Calculated properties

When Fe$_{3}$Au$_{8}$ (space group C2/m) (treated as non-magnetic) is calculated with DFT (PBEsol), the mean atomic volume is 15.3 Å3/atom.
We ran r2SCAN meta-GGA on In7P2As2Sb3 (space group R3m) and found that its mean atomic volume is 30.5 Å3/atom.
When Lu$_{2}$SeO$_{5}$ (space group Aem2) is calculated with r2SCAN+rVV10, the mean atomic volume is 13.5 Å3/atom.
When Cu2ZnO4 (space group I41/a) (-1.2% biaxial strain in the (001) plane) is calculated with DFT (PBEsol), the mean atomic volume is 9.5 Å3/atom.
We ran r2SCAN meta-GGA on Hf$_{3}$Ta$_{4}$TiSi$_{4}$ (space group Amm2) (-1% equibiaxial strain in (001)) and found that its mean atomic volume is 16.5 Å3/atom.
When Eu$_{2}$BiSb$_{2}$ (space group Immm) (ε_[010] = +1%, uniaxial) is calculated with PET-OMat-S (machine-learned potential), the mean atomic volume is 32.2 Å3/atom.
We ran r2SCAN meta-GGA on Sc$_{6}$TeS$_{4}$ (space group C2/m) and found that its mean atomic volume is 19.9 Å3/atom.
When Nb$_{6}$InSn (space group Pm$\bar{3}$) is calculated with r2SCAN meta-GGA, the mean atomic volume is 18.7 Å3/atom.
When NbCr$_{6}$Mo (space group P4/mmm) is calculated with SevenNet-l3i5 (machine-learned potential), the mean atomic volume is 12.9 Å3/atom.
When Zr$_{5}$VC$_{6}$ (space group C2/m) is calculated with LAK, the mean atomic volume is 12.6 Å3/atom.
When SbSeCl (space group P2$_{1}$/m) is calculated with PET-OMAD-S+D3(BJ) (machine-learned potential), the mean atomic volume is 25.9 Å3/atom.
We ran DFT (PBEsol) on GePtO$_{4}$ (space group I4$_{1}$md) and found that its mean atomic volume is 10.1 Å3/atom.
We ran DFT (PBEsol) on NbIrGa$_{5}$ (space group P4/mmm) (at 10 gigapascals) and found that its mean atomic volume is 15.2 Å3/atom.
We ran EAM (force field) on Pd$_{2}$Cu$_{2}$Ag$_{3}$ (space group Cm) (+2% equibiaxial strain in (010)) and found that its mean atomic volume is 15.1 Å3/atom.
When V$_{2}$Rh$_{3}$Pt (space group Cmmm) is calculated with DFT (PBEsol), the mean atomic volume is 13.5 Å3/atom.
When C4H6Cl10Si4 (space group P-1) (at 4 GPa) is calculated with r2SCAN+D3(BJ), the mean atomic volume is 15.3 Å3/atom. Measurements on C4H6Cl10Si4 (P-1) at ambient pressure find a volume of 18.94 Å³/atom (293 K, diffraction).
When AgYTe2 (space group I-42d) is calculated with TM, the mean atomic volume is 36.0 Å3/atom.
When cabriite (Pd$_{2}$CuSn) (at 4 gigapascals) is calculated with DFT (PBEsol), the mean atomic volume is 14.8 Å3/atom.
We ran DFT-LDA on CsCl-type TiRu and found that its mean atomic volume is 13.8 Å3/atom. Experimentally, TiRu (Pm-3m) has a volume of 14.42 Å³/atom (diffraction).
We ran PET-OMAD-S+D3(BJ) (machine-learned potential) on BeCd$_{6}$Se$_{7}$ (space group R3) and found that its mean atomic volume is 25.3 Å3/atom.
When HfW$_{2}$O$_{8}$ (space group P$\bar{3}$m1) is calculated with vdW-DF2, the mean atomic volume is 17.3 Å3/atom.
When NbMoW$_{2}$Ru$_{4}$Co$_{8}$ (space group I4mm) is calculated with MACE-MPA-0 (machine-learned potential), the mean atomic volume is 12.8 Å3/atom.
When VBiO$_{3}$ (space group Pnma) is calculated with PBE+U, the mean atomic volume is 12.5 Å3/atom.
When LaCu$_{3}$O$_{4}$ (space group Pm$\bar{3}$n) (at 12 gigapascals) is calculated with r2SCAN+D3(BJ)-ATM, the mean atomic volume is 11.0 Å3/atom.